First-principles data

Within DFT (PBEsol), antiperovskite Ti₃InC [Pm3̄m] is found to have an electronic DOS in a window of about ±0.2 eV centered on the Fermi energy of 0.673 states/eV per atom, a direction-averaged ωp of 2.831 eV and a mean ρ0 × λ over crystal directions of 16.10 10⁻¹⁶ Ω m².

Ti₂PtAl [P4/mmm] was studied in DFT (PBE), where its electronic DOS in a window of about ±0.2 eV centered on the Fermi energy equals 1.136 states/eV per atom and its Fermi velocity averaged over the Fermi surface equals 3.131 10⁵ m/s.

Within vdW-DF2, TiSb2 [I4/mcm] (+0.5% biaxial strain in the (001) plane) (remark: doubtful) is found to have an electronic DOS in a window of about ±0.2 eV centered on the Fermi energy of 0.368 states/eV per atom.

Within DFT (PBEsol), fcc aluminum is found to have an electronic DOS in a window of about ±0.2 eV centered on the Fermi energy of 0.403 states/eV per atom, a Fermi velocity averaged over the Fermi surface of 14.15 10⁵ m/s, a GH of 31.19 GPa, a VRH Young's modulus of 83.16 GPa, a Hill-averaged Poisson ratio of 0.333 and an isotropic aggregate VP of 6.709 km/s. Experimentally, it has a shear modulus of 27 GPa (99.5% pure), a Young's modulus of 68 GPa (wrought/cast), a Poisson's ratio of 0.33 (fcc) and a longitudinal speed of sound of 6.42 km/s (approximate).

InAuPdSn [P3m1] was studied in DFT (PBE), where its electronic DOS in a window of about ±0.2 eV centered on the Fermi energy equals 0.482 states/eV per atom and its Fermi velocity averaged over the Fermi surface equals 8.310 10⁵ m/s.

Within DFT (PBEsol), Ga₃Pt [Pm3̄n] is found to have an electronic DOS in a window of about ±0.2 eV centered on the Fermi energy of 0.392 states/eV per atom.

Within DFT (PBEsol), molybdenum phosphide [P6̄m2] is found to have an electronic DOS in a window of about ±0.2 eV centered on the Fermi energy of 0.384 states/eV per atom, a Fermi velocity averaged over the Fermi surface of 6.292 10⁵ m/s, a direction-averaged ωp of 5.578 eV, a Drude plasma frequency for light polarized in the basal plane of 5.282 eV, a c-axis unscreened plasma energy of 6.129 eV and a mean ρ0 × λ over crystal directions of 10.90 10⁻¹⁶ Ω m².

B1 niobium carbide was studied in DFT (PBEsol), where its electronic DOS in a window of about ±0.2 eV centered on the Fermi energy equals 0.361 states/eV per atom, its Fermi velocity averaged over the Fermi surface equals 8.164 10⁵ m/s, its direction-averaged ωp equals 7.580 eV and its mean ρ0 × λ over crystal directions equals 7.062 10⁻¹⁶ Ω m².

Ti2CuAl [P4/mmm] was studied in DFT (PBEsol), where its electronic DOS in a window of about ±0.2 eV centered on the Fermi energy equals 0.870 states/eV per atom, its GH equals 64.15 GPa, its VRH Young's modulus equals 165.4 GPa, its c11 equals 182.2 GPa, its c12 equals 94.25 GPa and its c13 equals 110.5 GPa.

SnCu [P6₃/mmc] (on the lattice of AlCu) was studied in DFT (PBEsol), where its electronic DOS in a window of about ±0.2 eV centered on the Fermi energy equals 0.433 states/eV per atom, its Fermi velocity averaged over the Fermi surface equals 8.961 10⁵ m/s, its direction-averaged ωp equals 10.47 eV, its Drude plasma frequency for light polarized in the basal plane equals 11.54 eV, its c-axis unscreened plasma energy equals 7.907 eV and its mean ρ0 × λ over crystal directions equals 5.671 10⁻¹⁶ Ω m².

Mo₂CSi [P6̄m2] was studied in DFT (PBEsol), where its electronic DOS in a window of about ±0.2 eV centered on the Fermi energy equals 0.391 states/eV per atom, its Fermi velocity averaged over the Fermi surface equals 4.322 10⁵ m/s, its GH equals 160.8 GPa, its VRH Young's modulus equals 403.6 GPa, its c11 equals 425.0 GPa and its c12 equals 174.6 GPa.

Within r2SCAN+SOC, CaPb₃ [Pm3̄m] is found to have an electronic DOS in a window of about ±0.2 eV centered on the Fermi energy of 0.386 states/eV per atom.

B11 TiCu was studied in revPBE, where its electronic DOS in a window of about ±0.2 eV centered on the Fermi energy equals 0.601 states/eV per atom and its Fermi velocity averaged over the Fermi surface equals 3.916 10⁵ m/s.

Within DFT (PBEsol), Hf₂MoC₂N [I4mm] is found to have an electronic DOS in a window of about ±0.2 eV centered on the Fermi energy of 0.349 states/eV per atom, a GH of 183.9 GPa, a VRH Young's modulus of 455.6 GPa, a c11 of 558.5 GPa, a c12 of 245.7 GPa and a c13 of 108.6 GPa.

IrS2 [P42/mnm] was studied in DFT (r2SCAN), where its electronic DOS in a window of about ±0.2 eV centered on the Fermi energy equals 0.869 states/eV per atom.

α-tin [Fd3̄m] (+1% biaxial strain in the (001) plane) was studied in PBEsol+D3(BJ), where its electronic DOS in a window of about ±0.2 eV centered on the Fermi energy equals 0.072 states/eV per atom.

Within DFT (r2SCAN), NbIr3 [Pm-3m] is found to have an electronic DOS in a window of about ±0.2 eV centered on the Fermi energy of 0.344 states/eV per atom, a Fermi velocity averaged over the Fermi surface of 6.562 10⁵ m/s, a GH of 219.4 GPa, a VRH Young's modulus of 541.3 GPa, a c11 of 560.3 GPa and a c12 of 227.7 GPa.

Within WC+SOC, TiTaC₂ [R3̄m] is found to have an electronic DOS in a window of about ±0.2 eV centered on the Fermi energy of 0.298 states/eV per atom and a Fermi velocity averaged over the Fermi surface of 6.688 10⁵ m/s.

Within DFT (r2SCAN), TiWC [P3m1] is found to have an electronic DOS in a window of about ±0.2 eV centered on the Fermi energy of 0.243 states/eV per atom, a Fermi velocity averaged over the Fermi surface of 2.362 10⁵ m/s, a GH of 133.5 GPa, a VRH Young's modulus of 341.4 GPa, a c11 of 471.8 GPa and a c12 of 174.9 GPa.

Within RPBE+D3, MgSnP [P4/nmm] is found to have an electronic DOS in a window of about ±0.2 eV centered on the Fermi energy of 0.191 states/eV per atom.

LiGaAs [P6₃/mmc] was studied in DFT (PBEsol) (remark: doubtful), where its electronic DOS in a window of about ±0.2 eV centered on the Fermi energy equals 0.186 states/eV per atom.

Within DFT (PBE), RhO2 [P42/mnm] (-1.5% biaxial strain in the (110) plane) is found to have an electronic DOS in a window of about ±0.2 eV centered on the Fermi energy of 0.631 states/eV per atom, a ΔE vs. the undeformed cell of 9.163 meV/atom and a mean in-plane normal stress in the tension-positive convention of -9.497 GPa.

Within DFT (PBE), B2 YZn is found to have an electronic DOS in a window of about ±0.2 eV centered on the Fermi energy of 1.135 states/eV per atom, a Fermi velocity averaged over the Fermi surface of 3.025 10⁵ m/s, a GH of 33.44 GPa, a VRH Young's modulus of 84.81 GPa, a c11 of 91.00 GPa and a c12 of 45.90 GPa. As measured, it has a C11 of 94 GPa and a C12 of 46.5 GPa (single crystal, single-crystal measurement).

Within DFT (PBE), Ru₃Al [Fm3̄m] (on the lattice of Cu3Al) is found to have an electronic DOS in a window of about ±0.2 eV centered on the Fermi energy of 0.959 states/eV per atom, a Fermi velocity averaged over the Fermi surface of 2.190 10⁵ m/s, a DOS spin polarization near EF of 0.68 % and a maximum atom-resolved spin moment of 0.610 μB.

Within optB88-vdW, B2 WMo [Pm3̄m] is found to have an electronic DOS in a window of about ±0.2 eV centered on the Fermi energy of 0.522 states/eV per atom, a direction-averaged ωp of 7.633 eV and a mean ρ0 × λ over crystal directions of 6.706 10⁻¹⁶ Ω m².

Within DFT (PBE), YLiGe [P6₃mc] is found to have an electronic DOS in a window of about ±0.2 eV centered on the Fermi energy of 0.186 states/eV per atom.

Within DFT (PBEsol), B1 lanthanum monoselenide (+0.5% biaxial strain in the (001) plane) is found to have an electronic DOS in a window of about ±0.2 eV centered on the Fermi energy of 0.606 states/eV per atom, a Fermi velocity averaged over the Fermi surface of 6.741 10⁵ m/s, a direction-averaged ωp of 5.454 eV, a Drude plasma frequency for light polarized in the basal plane of 5.425 eV, a c-axis unscreened plasma energy of 5.512 eV and a mean ρ0 × λ over crystal directions of 11.76 10⁻¹⁶ Ω m².

LaAl₂Ge₂ [P3̄m1] (+2% uniaxial strain along [0001], other dimensions held) was studied in DFT (r2SCAN), where its electronic DOS in a window of about ±0.2 eV centered on the Fermi energy equals 0.359 states/eV per atom, its direction-averaged ωp equals 4.302 eV, its Drude plasma frequency for light polarized in the basal plane equals 5.078 eV, its c-axis unscreened plasma energy equals 1.984 eV, its mean ρ0 × λ over crystal directions equals 18.55 10⁻¹⁶ Ω m² and its ab-plane ρ × λ equals 13.60 10⁻¹⁶ Ω m².

CaZn₂Sb₂ [P3̄m1] was studied in DFT (PBE), where its electronic DOS in a window of about ±0.2 eV centered on the Fermi energy equals 0.040 states/eV per atom.

Within DFT (PBE), MoAl₂ [P6/mmm] is found to have an electronic DOS in a window of about ±0.2 eV centered on the Fermi energy of 0.606 states/eV per atom.

rocksalt hafnium carbide [Fm3̄m] was studied in AM05, where its electronic DOS in a window of about ±0.2 eV centered on the Fermi energy equals 0.145 states/eV per atom.

Within DFT (r2SCAN), L11 PtAg is found to have an electronic DOS in a window of about ±0.2 eV centered on the Fermi energy of 0.374 states/eV per atom, a Fermi velocity averaged over the Fermi surface of 9.018 10⁵ m/s, a direction-averaged ωp of 7.181 eV, a Drude plasma frequency for light polarized in the basal plane of 7.876 eV, a c-axis unscreened plasma energy of 5.532 eV and a mean ρ0 × λ over crystal directions of 8.761 10⁻¹⁶ Ω m².